KMgH3 in Pm-3m; PBEsol; Poisson's ratio (Voigt–Reuss–Hill average): 0.151; speed of sound (longitudinal, polycrystalline): 6.838 km/s; transverse wave speed c<sub>T</sub> in a polycrystalline solid: 4.384 km/s; Debye temperature Θ<sub>D</sub> from the average sound velocity: 616.8 K
B1 sodium iodide; PBE; Poisson's ratio (Voigt–Reuss–Hill average): 0.269; speed of sound (longitudinal, polycrystalline): 2.744 km/s; transverse wave speed c<sub>T</sub> in a polycrystalline solid: 1.543 km/s; Debye temperature Θ<sub>D</sub> from the average sound velocity: 156.9 K; vs experiment: Poisson's ratio 0.261 (rock salt, single crystal, 300 K, Hill average of single-crystal constants, resonance), longitudinal speed of sound 2.731 km/s (NaCl structure, polycrystal, derived from elastic constants and density, VRH average), transverse speed of sound 1.518 km/s (NaCl structure, polycrystal, derived from elastic constants and density, VRH average), Debye temperature 165 K (calorimetric)
Ti3AlGe in Pm-3m; PBE; Poisson's ratio (Voigt–Reuss–Hill average): 0.311
zinc-blende ZnSe in F-43m, at 1 GPa; PBEsol; Poisson's ratio (Voigt–Reuss–Hill average): 0.321; speed of sound (longitudinal, polycrystalline): 4.464 km/s; transverse wave speed c<sub>T</sub> in a polycrystalline solid: 2.294 km/s; Debye temperature Θ<sub>D</sub> from the average sound velocity: 273.1 K; vs experiment: ZnSe (F-43m) at ambient pressure: Poisson's ratio 0.28 (polycrystal, CVD), longitudinal speed of sound 4.58 km/s, transverse speed of sound 2.46 km/s; ZnSe (zincblende, F-43m) at ambient pressure: Debye temperature 271 K (calorimetric, low-temperature limit)
NaCl-type barium sulphide, external pressure of 1.5 GPa; PBEsol; Poisson's ratio (Voigt–Reuss–Hill average): 0.282; speed of sound (longitudinal, polycrystalline): 4.427 km/s; transverse wave speed c<sub>T</sub> in a polycrystalline solid: 2.439 km/s; Debye temperature Θ<sub>D</sub> from the average sound velocity: 258.2 K
rock-salt BaSe in Fm-3m, at 2 GPa; PBEsol; Poisson's ratio (Voigt–Reuss–Hill average): 0.283; speed of sound (longitudinal, polycrystalline): 3.929 km/s; transverse wave speed c<sub>T</sub> in a polycrystalline solid: 2.159 km/s; Debye temperature Θ<sub>D</sub> from the average sound velocity: 221.9 K
Hf<sub>3</sub>SiN<sub>4</sub> in Pm-3m, no. 221; PBEsol; Poisson's ratio (Voigt–Reuss–Hill average): 0.288; speed of sound (longitudinal, polycrystalline): 5.947 km/s; transverse wave speed c<sub>T</sub> in a polycrystalline solid: 3.244 km/s; Debye temperature Θ<sub>D</sub> from the average sound velocity: 480.1 K
gallium(III) arsenide, external pressure of 6 GPa; PBEsol; Poisson's ratio (Voigt–Reuss–Hill average): 0.298; speed of sound (longitudinal, polycrystalline): 5.255 km/s; transverse wave speed c<sub>T</sub> in a polycrystalline solid: 2.817 km/s; Debye temperature Θ<sub>D</sub> from the average sound velocity: 339.1 K; vs experiment: GaAs (F-43m) at ambient pressure: Poisson's ratio 0.244 (isotropic average of measured elastic constants), longitudinal speed of sound 5.24 km/s, transverse speed of sound 3.35 km/s (300 K), Debye temperature 344 K (0 K)
MoAg2 in Immm; PBEsol; Poisson's ratio (Voigt–Reuss–Hill average): 0.390; speed of sound (longitudinal, polycrystalline): 4.524 km/s; transverse wave speed c<sub>T</sub> in a polycrystalline solid: 1.919 km/s; Debye temperature Θ<sub>D</sub> from the average sound velocity: 255.9 K
rock-salt scandium arsenide, external pressure of 15 GPa; PBEsol; Poisson's ratio (Voigt–Reuss–Hill average): 0.290; speed of sound (longitudinal, polycrystalline): 6.569 km/s; transverse wave speed c<sub>T</sub> in a polycrystalline solid: 3.572 km/s; Debye temperature Θ<sub>D</sub> from the average sound velocity: 456.9 K
ScAlN<sub>2</sub> in P4/mmm, no. 123, -1.5% axial strain in the [110] direction; PBEsol; Poisson's ratio (Voigt–Reuss–Hill average): 0.191; speed of sound (longitudinal, polycrystalline): 10.63 km/s; transverse wave speed c<sub>T</sub> in a polycrystalline solid: 6.573 km/s; Debye temperature Θ<sub>D</sub> from the average sound velocity: 1007 K
LiF in Fm-3m, at 10 GPa; PBE; Poisson's ratio (Voigt–Reuss–Hill average): 0.239; speed of sound (longitudinal, polycrystalline): 8.264 km/s; transverse wave speed c<sub>T</sub> in a polycrystalline solid: 4.841 km/s; Debye temperature Θ<sub>D</sub> from the average sound velocity: 817.3 K; vs experiment: LiF (Fm-3m) at ambient pressure: Poisson's ratio 0.225, longitudinal speed of sound 7.32 km/s, Debye temperature 734 K (from elastic constants measured near 0 K); LiF (NaCl structure, Fm-3m) at ambient pressure: transverse speed of sound 4.305 km/s (polycrystal, derived from elastic constants and density, VRH average)
K<sub>2</sub>NaScF<sub>6</sub> in Fm-3m, no. 225, lattice parameters set to K<sub>2</sub>NaAlF<sub>6</sub> values; PBEsol; Poisson's ratio (Voigt–Reuss–Hill average): 0.308; speed of sound (longitudinal, polycrystalline): 6.385 km/s; transverse wave speed c<sub>T</sub> in a polycrystalline solid: 3.361 km/s; Debye temperature Θ<sub>D</sub> from the average sound velocity: 471.3 K
table salt, external pressure of 4 GPa; PBEsol; Poisson's ratio (Voigt–Reuss–Hill average): 0.300; speed of sound (longitudinal, polycrystalline): 5.358 km/s; transverse wave speed c<sub>T</sub> in a polycrystalline solid: 2.866 km/s; Debye temperature Θ<sub>D</sub> from the average sound velocity: 354.0 K; vs experiment: NaCl (Fm-3m) at ambient pressure: longitudinal speed of sound 4.536 km/s (295 K, Voigt-Reuss-Hill average of measured elastic constants), transverse speed of sound 2.607 km/s (295 K, Voigt-Reuss-Hill average of measured elastic constants), Debye temperature 321 K (from elastic constants); NaCl (rock salt, Fm-3m) at ambient pressure: Poisson's ratio 0.252 (295 K, Hill average of measured single-crystal constants, ultrasonic pulse)
cubic mercury(II) fluoride; PBEsol; Poisson's ratio (Voigt–Reuss–Hill average): 0.426; speed of sound (longitudinal, polycrystalline): 3.651 km/s
NbZn<sub>2</sub> in Fd-3m, no. 227; r2SCAN; Poisson's ratio (Voigt–Reuss–Hill average): 0.241; speed of sound (longitudinal, polycrystalline): 5.838 km/s; transverse wave speed c<sub>T</sub> in a polycrystalline solid: 3.410 km/s; Debye temperature Θ<sub>D</sub> from the average sound velocity: 459.4 K